Simulation summary

With SevenNet-l3i5 (machine-learned potential), we obtain for AlAu₈ in I4/mmm a volume of 17.7 Å^3/atom.

Calculations on CuAgS4O10 in P-1 (on the lattice of CuAgSe4O10) with MACE-MPA-0+D3(BJ) (machine-learned potential) yield a lowest ω_opt(Γ) (< 0 if imaginary) of 19.47 cm^-1.

Calculations on V3Mn6Zn2Cd in Cmmm with DFT (r2SCAN) (remark: doubtful) yield a density of states within about 0.4 eV of the Fermi energy of 0.438 states/eV per atom, a spin polarization around the Fermi energy of 0.76 %, a largest normal-mode wavenumber at the simulation cell's Brillouin-zone center of 263.6 cm^-1, a largest local spin magnetic moment μ_spin of 3.631 μ_B and a mixing enthalpy with respect to P4/mmm VMn₂Zn and P4/mmm VMn₂Cd of 18.46 meV atom⁻¹.

Calculations on Zr2GaC in R-3m with PET-MAD-S 1.6 (machine-learned potential) yield a B0 of 127 GPa.

Calculations on Mo₅Ti in P4/mmm with DFT (r2SCAN) yield a c-axis resistivity–mean free path product of 10.50 10⁻¹⁶ Ω m².

With DFT (LDA), we obtain for Hf₂MoPd in Fm3̄m a density of states within about 0.2 eV of the Fermi energy of 0.388 states/eV per atom, a ⟨vF⟩ of 4.881 10⁵ m/s, a Voigt–Reuss–Hill shear modulus of 79.98 GPa, a modulus of elasticity (Hill average) of 210.5 GPa, an elastic modulus C11 of 304.2 GPa and an elastic modulus C12 of 133.7 GPa.

With DD-RSH-CAM, we obtain for Ba₂F₆Pb in Immm (+1.6% biaxial strain in the (010) plane, other dimensions held) a calculated bandgap energy of 8.89 eV.

With rev-vdW-DF2, we obtain for PtTe in R3̄m a volume of 24.0 Å^3/atom. Experiment gives PtTe (R-3m) a volume of 22.65 Å³/atom (diffraction).